Simulation summary

At the DFT (PBEsol) level, MoB4 (Immm) shows a volume per atom of 8.4 Å^3/atom.

According to DFT (PBE), Ti4CoNiCu2 (P4mm, #99) (+2.4% isotropic strain within the (110) plane) has a magnetic moment of 0.15 μ_B/atom.

According to DFT (r2SCAN), KLaNb2O6 (P4/mmm) has a lattice parameter along the a axis of 4.047 Å, a length of lattice vector c of 8.010 Å, a mass density of 5.821 g cm⁻³, an average nearest-neighbor distance ⟨dNN⟩ of 2.170 Å, a minimum distance from Nb to its nearest neighbors of 1.986 Å and a longest Nb–neighbour distance in the first coordination sphere of 2.030 Å.

At the DFT (r2SCAN) level, Sc4O4TeSe (Cmmm, #65) shows a mass density of 4.791 g cm⁻³, an average nearest-neighbor distance ⟨dNN⟩ of 2.314 Å, a lattice parameter along the a axis of 5.190 Å, a cell parameter along the b axis of 11.59 Å, a length of lattice vector c of 5.190 Å and an average distance from the Sc site to its 4 nearest neighbors of 2.089 Å.

At the PBE+D3(BJ) level, Sb2SeTe2 (R3m, #160) (uniaxial strain ε = +2% along [11-20]) shows a volume per atom of 29.7 Å^3/atom. As measured, unstrained Sb2SeTe2 (R-3m) has a volume of 30.32 Å³/atom (302 K, diffraction).

According to PBE+D3(BJ), ordered MoS1.75Se0.25 (Cm, #8) (uniaxial strain ε = +1% along [010]) has a calculated energy band gap of 0.72 eV.

According to DFT (r2SCAN), Ba2YInSe5 (Cmc21, #36) (+4.5% isotropic strain within the (001) plane) has a lattice parameter along the a axis of 4.481 Å, a cell parameter along the b axis of 19.85 Å, a length of lattice vector c of 12.89 Å, a mass density of 5.059 g cm⁻³, an average nearest-neighbor distance ⟨dNN⟩ of 2.828 Å and a minimum distance from Se to its nearest neighbors of 2.534 Å. Experimentally, Ba2YInSe5 (Cmc21) has a = 4.252, b = 18.74, c = 13.271 Å (153 K, diffraction, on the paper's own axes).

According to DFT (PBE), anatase-type ZrO2 (I41/amd) (-2% biaxial strain in the (110) plane) has an electron band mass of 0.60 m_e.

At the MEAM (force field) level, rock-salt TiN (Fm-3m) (+1% uniaxial strain along [111]) (remark: without LO-TO splitting) shows a highest Γ-point phonon frequency of 473 cm^-1.

According to PBE+D3(BJ), Si2CGe (P63mc, #186) has a volume per atom of 15.1 Å^3/atom.

At the DFT (PBE) level, ordered Cd0.5Hg0.5Te (P3m1, #156) (uniaxial strain ε = +0.5% along [11-20]) shows a volume per atom of 37.2 Å^3/atom.

According to revPBE, Ga3PAs2 (P63mc, #186) (remark: doubtful: it includes the strain energy of another functional's geometry) has an enthalpy of formation of -0.33 eV/atom.

According to DFT (PBEsol), GaAl2Sb3 (Imm2) (+1.5% uniaxial strain along [010]) has a volume per atom of 29.3 Å^3/atom.

According to DFT (PBEsol), Fe3Co4PtNi4 (Pmm2, #25) has an enthalpy of formation of -0.07 eV/atom.

At the DFT (PBE) level, HfZrVRe3 (P63mc) shows a lattice parameter along the a axis of 5.297 Å, a length of lattice vector c of 8.470 Å, a mass density of 14.19 g cm⁻³, an average nearest-neighbor distance ⟨dNN⟩ of 2.755 Å, a minimum distance from Zr to its nearest neighbors of 3.046 Å and a longest Zr–neighbour distance in the first coordination sphere of 3.235 Å.

At the PBE+D3(BJ) level, TaReS2Se2 (P-6m2, #187) shows a volume per atom of 18.7 Å^3/atom.